First-principles data

According to r2SCANh, geikielite (magnesium titanium trioxide) has an atomic volume of 10.2 A^3/atom. As measured, MgTiO3 (R-3) has a volume of 10.25 Å³/atom (diffraction).